Simulation summary

* hexagonal UCoGa (P-62m, #189): DFT-r2SCAN magnetic moment 0.53 μB per atom; vs measured: saturation moment per atom 0.2167 μB (spontaneous magnetization)
* La3InSn2 (Pnma): DFT-r2SCAN magnetic moment 0.00 μB per atom
* Na4MnO4 (P-1): r2SCAN+U magnetic moment 0.33 μB per atom
* tetragonal URh2Si2 (I4/mmm, #139): DFT-r2SCAN magnetic moment 0.00 μB per atom
* rhombohedral Tl2MnGeBr6 (R-3, #148): r2SCAN+U+rVV10 magnetic moment 0.00 μB per atom
* orthorhombic Mn3Rh5 (Amm2, #38): DFT-r2SCAN magnetic moment 0.41 μB per atom
* NiCoSb2S2 (P21): DFT-r2SCAN magnetic moment 0.17 μB per atom
* trigonal Rb2CeCrO4 (P-3m1, #164): r2SCAN+U magnetic moment 0.50 μB per atom
* cubic MnV2Te4 (Fd-3m, #227): r2SCAN+rVV10 magnetic moment 1.29 μB per atom
* ScFeOs (Imma): DFT-r2SCAN magnetic moment 0.80 μB per atom
* monoclinic Ba2N2S (C2/c, #15): r2SCAN+rVV10 magnetic moment 0.00 μB per atom
* monoclinic Tc2O3Br4 (C2/m, #12): r2SCAN+rVV10 magnetic moment 0.00 μB per atom
* orthorhombic RbAgPuTe3 (Cmcm, #63): r2SCAN+rVV10 magnetic moment 0.00 μB per atom
* Ca6BiO8 (Fm-3m): DFT-r2SCAN magnetic moment 0.03 μB per atom
* K2Cr(CO3)(PO4) (P21/m): r2SCAN+U magnetic moment 0.00 μB per atom
* rhombohedral gadolinium nickelate (R-3c, #167): r2SCAN+U magnetic moment 1.60 μB per atom; vs measured: GdNiO3 (Pnma): saturation moment per atom 1.5 μB (powder, in a saturating field, 2 K, magnetization to 14 T)
* monoclinic Na2UO3 (C2/m, #12): r2SCAN+U magnetic moment 0.33 μB per atom
* tetragonal Ce4SnSe3 (I4/mmm, #139): r2SCAN+rVV10 magnetic moment 0.00 μB per atom
* rhombohedral Sr2RhIr3 (R-3m, #166): DFT-r2SCAN magnetic moment 0.00 μB per atom
* tetragonal VPt (P4/mmm, #123): DFT-r2SCAN magnetic moment 0.00 μB per atom
* triclinic C5H11CuN3O3 (P-1, #2): r2SCAN+rVV10 magnetic moment 0.00 μB per atom
* tetragonal YNiRuP2 (I-4m2, #119): DFT-r2SCAN magnetic moment 0.00 μB per atom
* MnGa (I41/amd): DFT-r2SCAN magnetic moment 1.55 μB per atom
* monoclinic Y2W4Ni3C3 (C2/c, #15): DFT-r2SCAN magnetic moment 0.11 μB per atom